Compound & Symmetry & System & Method & Remark & Computed VBM–CBM gap [eV] & experimental value \\
\hline
orthorhombic TaSe$_{2}$ & Fmm2 & +1% biaxial strain in the (010) plane & r2SCAN-L & - & 0.00 & unstrained TaSe2 (phase not stated): band gap = 0 eV (a metal, no gap) \\
monoclinic ordered GaP$_{0.6}$As$_{0.4}$ & C2 & +1.12% shear strain between [010] and [001] & HSE06 hybrid DFT & - & 2.05 & unstrained GaP0.6As0.4 (alloy, F-43m): band gap = 2.1 eV (300 K) \\
triclinic C$_{17}$H$_{22}$B$_{10}$ & P-1 & at 0.5 GPa & HSE06+D3(BJ) & - & 2.58 & - \\
orthorhombic Mg$_{2}$AgAuO$_{4}$ & Cmmm & - & HSE06 hybrid DFT & - & 0.00 & - \\
Hf5Ga4 & P63/mcm & on the lattice of Hf5Al4 & HSE06 hybrid DFT & - & 0.00 & - \\
orthorhombic HfNi$_{2}$Ru$_{4}$Zn & Amm2 & -1.5% biaxial strain in the (001) plane & HSEsol & - & 0.00 & - \\
rhombohedral Fe$_{3}$RhSi$_{4}$ & R3 & - & vdW-DF-cx & - & 0.00 & - \\
alpha-PbO2-type SnO$_{2}$ & - & -3% biaxial strain in the (100) plane & r2SCAN meta-GGA & - & 2.22 & SnO2 (Pbcn): band gap = 3.74 eV (film, optical transmission) \\
orthorhombic Cs$_{2}$TlI$_{3}$ & Immm & - & HSE06 hybrid DFT & - & 4.23 & - \\
orthorhombic CTe$_{2}$ & Pnma & - & DD-RSH-CAM & - & 1.66 & - \\
orthorhombic InB$_{3}$N$_{4}$ & Imm2 & on the lattice of GaB3N4 & r2SCAN+D3(BJ) & doubtful: the gap is so narrow that the bands may be crossed or inverted & 0.13 & - \\
LaTiO3 & Imma & - & GGA-PBEsol & - & 0.00 & LaTiO3 (phase not stated): band gap = 0.2 eV (Mott insulating phase, approximate) \\
rhombohedral AuGaSeTe & R3m & - & rVV10 & - & 0.00 & - \\
monoclinic K$_{6}$Fe$_{2}$O$_{5}$ & Cm & - & GGA-PBEsol & - & 1.41 & - \\
monoclinic CrNbCN & C2/m & - & GGA-PBEsol & - & 0.00 & - \\
tetragonal ScAgCr$_{2}$O$_{8}$ & I-4m2 & at 12 GPa & revM06 & - & 3.17 & - \\
hexagonal Pb$_{3}$Si$_{3}$N$_{8}$ & P-6 & on the lattice of Ge3Si3N8 & WC & doubtful: the gap is so narrow that the bands may be crossed or inverted & 0.11 & - \\
trigonal InGa$_{4}$AlN$_{6}$ & P3 & -0.5% uniaxial strain along [0001] & HSE06 hybrid DFT & - & 3.05 & - \\
tetragonal AgInZnGeTe$_{4}$ & I-4 & - & DFT-LDA & - & 0.45 & - \\
tetragonal NbIrGa$_{5}$ & P4/mmm & at 15 GPa & PBEsol+DMFT & - & 0.00 & - \\
AlB2-type PuB$_{2}$ & - & - & HSE06 hybrid DFT & not the ground state & 0.00 & - \\
tetragonal ordered Mg$_{0.5}$Cd$_{0.5}$Te & P-4m2 & - & DD-RSH-CAM & - & 2.65 & - \\
CaGeO$_{3}$ wollastonite & - & +0.8% biaxial strain in the (001) plane & HSE06 hybrid DFT & - & 5.32 & - \\
Zr4S2Se5Te & P3m1 & +1.5% biaxial strain in the (0001) plane, other dimensions held & DFT-LDA & - & 0.00 & - \\